Simulation summary

compound & symmetry & case & functional & calculated energy band gap [eV] & measured \\
\hline
intermetallic TiNb₂Ga₂ & - & (100) film, about 14 Å thick (on the ordered crystal's own axes) & HSE06 hybrid DFT & 0.0 & - \\
intermetallic AgIn₅ & - & (110) film, about 9 Å thick, with Cd for the outermost In & DFT-LDA & 0.0 & - \\
monoclinic Hf₃Zr₂N₄ (hafnium zirconium nitride) & C2/m & (110) facet, 6.0 Å film & HSE06 hybrid DFT & 0.0 & - \\
monoclinic Sn₂Ge₄TeS₅ & Pm & - & HSE06 hybrid DFT & 0.4 & - \\
hexagonal ScSe (scandium selenide) & P-6m2 & (11-20) facet, 9.0 Å film & HSE06 hybrid DFT & 0.0 & - \\
trigonal SrMg₂As₂ (strontium magnesium arsenide) & P-3m1 & (10-11) facet, 16.9 Å film & DFT-LDA & 1.3 & - \\
rhombohedral intermetallic MgLaPdAg(11-20) surface & R3m & 4.6 Å film & r2SCAN+rVV10 & 0.0 & - \\
hexagonal BaPdO₃ (barium palladium oxide) & P6₃mc & (11-20) facet, 5.7 Å film & HSE06 hybrid DFT & 3.2 & - \\
NpS & Fm-3m & - & OFR2 & 0.0 & - \\
tetragonal Pb₅SSe₃Te(100) surface & I4mm & 8.7 Å film & DFT (PBEsol) & 0.7 & - \\
2H-CdI2 & P-3m1 & sheet, 2 layers & PBE0@PBE & 4.0 & CdI2 (P-3m1): band gap = 3.48 eV (an indirect gap, at 77 K, by optical absorption, on a single crystal) \\
tetragonal BaScP (barium scandium phosphide) & P4/nmm & (100) facet, 10.5 Å film & DFT (PBEsol) & 0.0 & - \\
Nb2Rh5Pt5 & C2/m & (100) surface, 10.4 Å film & DFT (PBEsol) & 0.0 & - \\
orthorhombic WMoGeSi₃(010) surface & Cmcm & 7.9 Å film & HSE06 hybrid DFT & 0.0 & - \\
rhombohedral Sn₅STe₄ & R-3m & - & HSE06 hybrid DFT & 0.0 & - \\
orthorhombic intermetallic NbW(010) surface & Amm2 & 11.2 Å film & r2SCAN meta-GGA & 0.0 & - \\
monoclinic intermetallic Mg₈In₃ & C2/m & - & DFT (PBEsol) & 0.0 & - \\
orthorhombic Ca₂HfO₄ (calcium hafnium oxide) & Pbam & - & DSH & 6.8 & - \\
In3Ga2P2Sb3 & R3m & (11-20) surface, 4.3 Å film & HISS+SOC & 2.1 & - \\
trigonal intermetallic CoCu₃Al₆(11-20) surface & P3m1 & 8.1 Å film & DFT (PBEsol) & 0.0 & - \\
tetragonal intermetallic CaLa₂Pt₂(100) surface & P4/mbm & 7.9 Å film & r2SCAN+SOC & 0.0 & - \\
rhombohedral intermetallic Pd₂CuIn₄(10-11) surface & R-3m & 10.9 Å film & HSE06 hybrid DFT & 0.0 & - \\
rock salt PuSb(001) surface & - & 6.1 Å film & optB86b-vdW & 0.0 & - \\
intermetallic Fe₃Ga₂ & - & (10-11) film, about 8 Å thick, with Mo for the outermost Fe & DFT (PBEsol) & 0.0 & - \\
tetragonal intermetallic Ag₂Cu₅(001) surface & I4/mmm & 11.9 Å film & HSE12s & 0.0 & - \\
InGaSe2 & P3m1 & - & HSE06@PBE & 1.1 & - \\
tetragonal intermetallic Ir₃CuAl₄(110) surface & P4/mmm & 6.3 Å film & HSE06 hybrid DFT & 0.0 & - \\
BaCdPBr & R3m & - & HSE06+D3(BJ) & 2.0 & - \\
hexagonal FeGe(10-11) surface & P6/mmm & 7.7 Å film & HSE06 hybrid DFT & 0.0 & bulk FeGe (hexagonal kagome (CoSn type), P6/mmm): band gap = 0 eV (metallic, no gap) \\
monoclinic Sb₂STe₂ & Pm & sheet, 2 layers & rVV10 & 0.4 & - \\
monoclinic intermetallic Ni₅Co₃Cu₃ & Cm & - & HSE06 hybrid DFT & 0.0 & - \\
rhombohedral MnGeTe₃ & R-3 & - & HSE06 hybrid DFT & 0.0 & - \\